DFT results

According to AMSET (on r2SCAN's bands), cubic Sr2Sn (space group Fm-3m) (light: 638, lifetime: 1, gap: HSE06, bands: semilocal) has a μe in the photovoltaic cell of 36.7 cm²/(V s) and a hole mobility (μh) of the cell's absorber of 10.7 cm²/(V s). According to DFT-r2SCAN, trigonal BaCa2MgSi2O8 (space group P-3) has a magnetic moment per atom of 0.0 μB per atom. According to r2SCAN+U, rhombohedral SrNi2(AsO4)2 (space group R-3) has a heat of formation of -1.8 eV/atom. According to DFT-r2SCAN, orthorhombic DyZn (space group Cmcm) (without spin polarization) has a density of 8.22 g/cm3 and a density of states at the Fermi level of 0.866 per eV per atom. According to r2SCAN+DMFT at 600 K, paramagnetic, tetragonal Sr2FeO4 (space group I4/mmm) has an instantaneous local moment from dynamical mean-field theory of 2.284 μ_B. According to DFT-r2SCAN, orthorhombic Cu7Ag (space group Pmmm) has a calculated band gap Eg of 0.0 eV. At the DFT-r2SCAN level, monoclinic K3BAs2 (space group C2/c) shows a shear modulus of elasticity of 8 GPa and a Young modulus of 21 GPa. According to r2SCAN+U, Mg3FeO4 (space group Pm-3m) has an average volume per atom of 10 A^3/atom. At the r2SCAN+rVV10 level, the (111) facet of elpasolite Cs2LiYCl6 (space group Fm-3m) (remark: may be polar) shows a surface energy σ of 0.5 J/m^2. According to DFT-r2SCAN, rhombohedral Th3AsN3 (space group R3m) has a magnetic moment per atom of 0.0 μB per atom. At the derived from diffusion Monte Carlo on cohesion (with LDA's fixed nodes) and from the RPA on formation and cohesion (on r2SCAN's orbitals) level, MgO shows a RPA underestimation of the cohesive energy of 0.15 eV/atom. According to DFT-r2SCAN, trigonal NaLiCdO2 (space group P3m1) has a density of 4.69 g/cm3, a formation energy with respect to competing phases of 54 meV per atom and a cohesive energy per atom of 3.35 eV/atom. According to DFT-r2SCAN, the (100) facet of zircon-type ScVO4 has an ionization potential of 7.9 eV. According to r2SCAN+U, CuCrO2 (space group P63/mmc) has a largest local moment of 2.44 μ_B, a magnetic polarization J of 0.00 T and an E(lowest non-FM order) − E(FM) of -7 meV per magnetic atom. When CuCrO2 (R-3m) is measured, the ordered moment is 2.8 μB (single crystal, for Cr, 5 K, neutron diffraction). According to DFT-r2SCAN, B2 CoGa (space group Pm-3m) (no spin) has an average volume per atom of 12 A^3/atom. As measured, CoGa (Pm-3m) has a volume of 11.98 Å³/atom (diffraction). According to DFT-r2SCAN, tetragonal PrMnCoSi2 (space group I-4m2) (remark: 4f moments left out) has a magnetic moment per atom of 0.0 μB per atom.